Calculated properties

Calculations on Li$_{4}$Sr$_{3}$Si$_{2}$N$_{6}$ (C2/m) with HSEsol yield a calculated widest gap near the Fermi level of 3.116 eV and a calculated gap between filled and empty levels of 3.116 eV. Calculations on the neutral point defect Va$_{K}$ (9-fold site) in K$_{6}$CdTe$_{4}$ (P6$_{3}$mc) (44-atom cell) with HSE06 yield a calculated widest gap near the Fermi level of 2.217 eV, a net spin moment of the cell of 1 μB and a largest spin moment on one atom of 0.099 μB. Measurements on undoped K6CdTe4 (P63mc) find a band gap of 2.51 eV (powder, optical).